formula & space group & case & theory & volume [Å³ per atom] & lab value \\
\hline
VAu2 & Cmcm & -3% uniaxial strain along [100] & DFT (PBEsol) & 15.8 & unstrained VAu2 (Cmcm): volume 15.93 Å³/atom (diffraction) \\